Calculated properties

FeSn2 (Fmmm) / WC / near-Fermi-level density of states (DOS, window half-width ≈ 0.4 eV): 0.526 states/eV per atom / max. atomic spin moment m$_s$: 1.659 μB; vs lab value: FeSn2 (C16 (CuAl2 type), I4/mcm): ordered moment = 1.64 μB (for Fe, 5 K)
SrMn$_2$BiO$_6$ (I4mm), spins antiparallel between neighbouring (101) planes / PBEsol / theoretical density: 7.365 g/cc / mean NN distance: 2.005 angstrom
LaGaGe (P$\bar{6}$m2) / PBEsol (remark: doubtful) / near-Fermi-level density of states (DOS, window half-width ≈ 0.2 eV): 0.204 states/eV per atom
CoNi$_2$Cu$_2$ (R3m), biaxially strained by -0.75% in the (0001) plane / MACE-MPA-0 (machine-learned potential) / volume: 11 Å³/atom
Si7C (P-43m) / r2SCAN (remark: doubtful) / near-Fermi-level density of states (DOS, window half-width ≈ 0.2 eV): 0.028 states/eV per atom
orthorhombic calcium hafnate / GLLB-SC / calculated minimum direct band gap: 7.748 eV
HfZr2TiO8 (Cm) / PBEsol / formation energy from the elements: -3.4 eV/atom
Mn$_2$ZnAl (P4/mmm), uniaxial strain ε = +1.6% along [001] / PBEsol / volume: 13 Å³/atom
In$_8$P$_3$As$_5$ (Pm), Pm ordering, 33% unlike pairs / MACE-MPA-0 (machine-learned potential) / formation energy from the elements: -0.2 eV/atom
Ta$_5$TiC$_6$ (Cmmm), uniaxial strain ε = +1.5% along [100] / PBEsol (remark: doubtful: the k-mesh, or the interpolation on it, may be too coarse) / lattice parameter b: 13.21 angstrom / smallest first-neighbour distance of tantalum: 2.177 angstrom / d$_{max}$ from Ta to its first coordination shell: 2.244 angstrom
CsCl-type TaMo / PET-OMat-S (machine-learned potential) (remark: without LO-TO splitting) / highest-frequency Γ mode without LO–TO splitting: 221 1/cm
zinc-blende boron phosphide / MACE-MPA-0 (machine-learned potential) / G$_{VRH}$: 94.78 GPa / Young's modulus (Voigt–Reuss–Hill average): 234.7 GPa / c$_{11}$: 213.4 GPa / c$_{12}$: 117.4 GPa / c$_{44}$: 149.1 GPa / Hill-averaged Poisson ratio: 0.238; vs lab value: shear modulus = 136 GPa, Young's modulus = 324 GPa, C11 = 315 GPa (cubic, single crystal, 298 K), C12 = 100 GPa (293 K), C44 = 160 GPa (zincblende, 298 K, Brillouin scattering), Poisson's ratio = 0.19
Ba$_2$CaTi$_3$O$_9$ (P$\bar{3}$m1) / SCAN / calculated E$_g$: 2.2 eV
Ta$_5$Ge$_3$ (I4/mcm), uniaxial strain ε = -1% along [110] / PBE / near-Fermi-level density of states (DOS, window half-width ≈ 0.4 eV): 0.383 states/eV per atom / E(ε) − E(0): 1.455 meV atom⁻¹ / axial stress under uniaxial loading (tensile positive): -2.799 GPa
PtCu$_3$Al$_8$ (C222), biaxially strained by -2% in the (100) plane / PBEsol / volume: 15 Å³/atom
MoC (P63/mmc) / PBE / near-Fermi-level density of states (DOS, window half-width ≈ 0.2 eV): 0.380 states/eV per atom / Fermi-surface average of v$_F$: 3.594 10⁵ m/s
SrPbTi$_2$O$_6$ (P4/mmm), biaxially strained by +2% in the (001) plane / LDA (remark: doubtful) / hole effective mass (harmonic mean over directions): 1.695 m_0
NbMo2CrN4 (P2/m), +1.5% biaxial strain in the (100) plane / PBE / d$_{max}$ from Cr to its first coordination shell: 2.131 angstrom / strain perpendicular to the (100) plane: -0.949 %
SnGeSTe (R3m), [1$\bar{1}$00]–[0001] shear strain: +1.12% / r2SCAN+rVV10 (remark: doubtful) / hole effective mass (harmonic mean over directions): 0.117 m_0
barium dititanate (C2/m), biaxially strained by +3% in the (001) plane / PBEsol / calculated E$_g$: 1.7 eV; vs lab value: unstrained BaTi2O5 (C2): band gap = 3.4 eV (single crystal, optical absorption edge)
CdCuO$_2$ (R3m) / MACE-MPA-0 (machine-learned potential) / min. optical phonon freq. at Γ (imag. as negative): 50.35 1/cm
orthorhombic perovskite barium metaplumbate, biaxially strained by +1.6% in the (001) plane / PBEsol / E(ε) − E(0): 4.374 meV atom⁻¹ / mean in-plane stress σ$_∥$ (positive = tensile): 2.651 GPa
tungsten titanium rhenium sulfide WTi2ReS8 (P-6m2, No. 187) / vdW-DF-C09 / volume: 18 Å³/atom
K$_2$V$_9$O$_{19}$ (C2/m) / PBE+U / max. atomic spin moment m$_s$: 1.380 μB